Calculated properties

## Li2Ga2Se3Te in C2
r2SCAN meta-GGA results
computed direct band gap: 2.494 eV

## Rb2O in P42/mnm
ωB97X results
computed direct band gap: 5.703 eV

## Mo2S2SeTe in No. 8, -1% biaxial strain in the (100) plane
HSE06+D3(BJ) results
computed direct band gap: 1.716 eV
E_strained − E_unstrained: 3.082 meV atom⁻¹
direction-averaged in-plane stress σip (positive for tension): -2.720 GPa

## VFe4AlSi2 in R-3m, -0.75% biaxial strain in the (10-10) plane
HISS results
computed direct band gap: 2.230 eV
E_strained − E_unstrained: 2.364 meV atom⁻¹
direction-averaged in-plane stress σip (positive for tension): -4.992 GPa

## Ca3SSe2 in No. 164, on the lattice of Sr3SSe2
GGA-PBEsol results
computed direct band gap: 2.637 eV

## MgPb4Se5 in No. 12
mBJ results
computed direct band gap: 1.459 eV

## CsPH2 in No. 44
evGW0@r²SCAN results
computed direct band gap: 4.344 eV

## SrCu2SiS4 in No. 121, +3.6% biaxial strain in the (001) plane
PBEsol+D3(BJ)+U results
computed direct band gap: 1.420 eV
lab value: unstrained SrCu2SiS4 (P31): smallest direct gap = 3.4 eV (powder, diffuse reflectance)